When Cs2 Rh3 Se4 (Fmmm, No. 69) is calculated with r2SCAN meta-GGA, the volume is 28.6 Å³ per atom.
We ran DFT (PBEsol) on C6 Zr7 (R-3, No. 148) and found that its volume is 13.8 Å³ per atom.
When AlTiAsO6 (P312) is calculated with HSE06 hybrid DFT, the volume is 9.2 Å³ per atom.
When Fe2 Hf1 Ru2 Si2 Zr1 (P-4m2, No. 115) is calculated with r2SCAN meta-GGA, the volume is 13.8 Å³ per atom.
When Al1 O6 Ti2 V1 (R3, No. 146) is calculated with r2SCAN meta-GGA, the volume is 9.9 Å³ per atom.
When Cu1 Li1 Mg11 Te27 Zn15 (R3m, No. 160) is calculated with r2SCAN meta-GGA, the volume is 30.0 Å³ per atom.
When NaLiCu2Si4O12 (C2/m) is calculated with r²SCAN+U, the volume is 11.3 Å³ per atom.
We ran r²SCAN+rVV10 on Ge7 Hf1 Se16 (P-4, No. 81) and found that its volume is 27.6 Å³ per atom.
We ran r2SCAN meta-GGA on Mn1 Si1 (Pnma, No. 62) and found that its volume is 13.1 Å³ per atom. When Mn1 Si1 (P213) is measured, the volume is 11.82 Å³/atom (diffraction).
We ran r2SCAN meta-GGA on Ba7 O24 Ta8 (P-3m1, No. 164) and found that its volume is 14.1 Å³ per atom.
When Bi2 N1 Ti2 (P-3m1, No. 164) is calculated with r2SCAN meta-GGA, the volume is 19.9 Å³ per atom.
We ran r²SCAN+rVV10 on La5 N4 O1 (I4/m, No. 87) and found that its volume is 18.1 Å³ per atom.
We ran DFT (PBEsol) on La1 N5 Nb1 Ti3 (Pmmn, No. 59) and found that its volume is 11.1 Å³ per atom.
When B7 Mg1 (Imma, No. 74) is calculated with r2SCAN meta-GGA, the volume is 7.9 Å³ per atom. As measured, it has a volume of 7.95 Å³/atom (293 K, diffraction).
When Mo2 Pt1 (P2<sub>1</sub>/m, No. 11) is calculated with r2SCAN meta-GGA, the volume is 15.4 Å³ per atom.
We ran r²SCAN+rVV10 on Cu1 Hg6 Mg8 Mo1 Te16 (Cm, No. 8) and found that its volume is 33.1 Å³ per atom.
We ran r²SCAN+U on Li2FeCrO4 (Imma) and found that its volume is 8.9 Å³ per atom.
We ran r²SCAN+U on Li2 Mn1 O4 Ti1 (Imma, No. 74) and found that its volume is 9.6 Å³ per atom.
When Cu1 La1 Si2 Sr1 Zn1 (P3m1, No. 156) is calculated with r2SCAN meta-GGA, the volume is 22.6 Å³ per atom.
When Nb1 O36 Ta12 Y3 (P1, No. 1) (no spin) is calculated with r²SCANh, the volume is 12.1 Å³ per atom.
We ran r2SCAN meta-GGA on Al10 Ca2 Ga4 O32 Sr10 Te1 (I-4, No. 82) and found that its volume is 16.0 Å³ per atom.
When V6MoSe14 (P63/m) is calculated with r²SCAN+D4, the volume is 20.8 Å³ per atom.
We ran SCAN on In1 Ir2 O6 (Cmmm, No. 65) and found that its volume is 11.4 Å³ per atom.
When Rh3 Si7 Y1 (R-3c, No. 167) is calculated with r2SCAN meta-GGA, the volume is 15.0 Å³ per atom.
We ran r2SCAN meta-GGA on Ag1 Al1 Mg2 S4 (I-4, No. 82) and found that its volume is 22.0 Å³ per atom.
When Ca23 Hf1 O32 Sn4 (Amm2, No. 38) is calculated with r²SCANh, the volume is 14.3 Å³ per atom.
We ran r2SCAN meta-GGA on As1 Co4 Ge3 (P-1, No. 2) and found that its volume is 13.0 Å³ per atom.
When Ge17Te2 (R-3m) is calculated with r²SCAN+rVV10, the volume is 23.9 Å³ per atom.
We ran r²SCAN+rVV10 on Hf2Be3Bi (R-3m) and found that its volume is 17.1 Å³ per atom.
When CrFe3As4 (P-42m) is calculated with r2SCAN meta-GGA, the volume is 21.3 Å³ per atom.
We ran r2SCAN meta-GGA on Ag2 As3 Li7 (Cc, No. 9) and found that its volume is 15.0 Å³ per atom.
We ran r²SCAN+rVV10 on O6 S1 U1 (C2/m, No. 12) and found that its volume is 14.7 Å³ per atom. In the lab, O6 S1 U1 (P21/c) shows a volume of 15.08 Å³/atom (diffraction).